First-principles data

## cesium oxide in #166, -1% biaxial strain in the (0001) plane
DFT (r2SCAN) results
theoretical min. direct gap: 1.269 eV
experiment: unstrained Cs2O (R-3m): smallest direct gap = 2.2 eV (powder, 4.2 K, optical absorption)

## theta-alumina in #12
HSE06@PBE results
theoretical min. direct gap: 6.794 eV
experiment: Al2O3 (α, R-3c): band gap = 8.8 eV (300 K)

## MgZnO2 in #156, -1% uniaxial strain along [0001]
HSE06@PBE results
theoretical min. direct gap: 3.491 eV
experiment: MgZnO2 (alloy, P63mc): band gap = 4.5 eV (film)

## aluminum phosphate in #152, at 15 GPa
hybrid DFT (HSE06) results
theoretical min. direct gap: 8.478 eV